monoclinic Lu$_4$Ta$_2$O$_{11}$ (Cm) by DFT-PBE => enthalpy of formation -3.26 eV/atom
Hg3Xe (P63/mmc) by HSE06+D3 => enthalpy of formation 0.18 eV/atom
delafossite CuGaO2 (R-3m) by hybrid DFT (HSE06) => enthalpy of formation -1.43 eV/atom
monoclinic Ba$_5$Mn$_6$C$_2$P$_6$ (Pm) by DFT (r2SCAN) => enthalpy of formation -0.83 eV/atom
Cs2KMnF6 (I4/mmm) by DFT (r2SCAN) => enthalpy of formation -3.04 eV/atom
hcp Co (P6$_3$/mmc) by DFT (r2SCAN) => enthalpy of formation 0.03 eV/atom [lab value: Co (β, fcc, Fm-3m): formation enthalpy 0.11 kcal/mol (298 K, relative to α hexagonal Co)]
tetragonal ReIr$_2$Ge$_5$As$_2$ (I4mm) by DFT (r2SCAN) => enthalpy of formation -0.14 eV/atom
KNiO2 (P212121) by r²SCAN+U => enthalpy of formation -1.20 eV/atom
orthorhombic NbNiPt (Ama2), non-spin-polarized by DFT (r2SCAN) => enthalpy of formation -0.51 eV/atom
tetragonal CsPt$_2$Hg$_2$ (I4/mmm) by r²SCAN+rVV10 => enthalpy of formation -0.04 eV/atom
tetragonal Nb$_2$O$_3$ (P4/m) by DFT (r2SCAN) => enthalpy of formation -2.50 eV/atom
hexagonal Sc$_2$IrAl$_3$ (P6$_3$/mmc) by DFT (r2SCAN) => enthalpy of formation -0.87 eV/atom
tetragonal MnGaAsTe (P-4m2) by DFT (r2SCAN) => enthalpy of formation -0.27 eV/atom
rhombohedral YOCl by DFT (r2SCAN) => enthalpy of formation -3.44 eV/atom [lab value: YOCl (P4/nmm): formation enthalpy -1005 kJ/mol (powder, 298 K, solution calorimetry in 4 N HCl)]
Ba2LaBiO6 (Fm-3m) by DFT-PBEsol => enthalpy of formation -2.41 eV/atom
triclinic Cu$_2$S (P-1) by DFT (r2SCAN) => enthalpy of formation -0.18 eV/atom [lab value: Cu2S (P21/c): formation enthalpy -19 kcal/mol (crystalline, from alpha sulfur)]
hexagonal TbNiAs (P6$_3$/mmc) by DFT-PBE => enthalpy of formation -1.06 eV/atom
H2SCl2O4 (Cm) by PBE+D3 => enthalpy of formation -0.83 eV/atom
monoclinic KEuGeS$_4$ (P2$_1$) by DFT-PBE => enthalpy of formation -1.13 eV/atom
Ni2Mo5Se13 (P-6m2) by DFT (r2SCAN) => enthalpy of formation -0.61 eV/atom
RbDyZnTe3 (Cmcm) by DFT-PBE => enthalpy of formation -1.09 eV/atom
orthorhombic Li$_2$MnSiO$_4$ (Cmc2$_1$) by r²SCAN+U => enthalpy of formation -2.61 eV/atom
ThP2Se6 (P42/m) by r²SCAN+D4 => enthalpy of formation -0.79 eV/atom
orthorhombic BeSiP$_2$ (Pna2$_1$) by DFT (r2SCAN) => enthalpy of formation -0.44 eV/atom
orthorhombic Na$_2$FeF$_4$ (Pbam) by DFT (r2SCAN) => enthalpy of formation -2.72 eV/atom
monoclinic Lu$_2$Hf$_2$O$_7$ (Cm) by DFT-PBE => enthalpy of formation -3.44 eV/atom
tetragonal Ti$_2$AlSi (I4/mmm) by DFT-PBE => enthalpy of formation -0.49 eV/atom
hexagonal Ca$_6$CoP$_4$ (P6$_3$mc) by DFT (r2SCAN) => enthalpy of formation -1.09 eV/atom
rhombohedral ordered CoGe$_{0.25}$Si$_{0.75}$ (R3) by DFT-PBE => enthalpy of formation -0.48 eV/atom
Cs2PtAu2(CN)4 (C2/m) by r²SCANh => enthalpy of formation -0.06 eV/atom
monoclinic Li$_4$BeN$_2$ (Cm) by DFT (r2SCAN) => enthalpy of formation -0.59 eV/atom
Rb2MgNiBr6 (P4/mmm) by r²SCAN+rVV10 => enthalpy of formation -1.50 eV/atom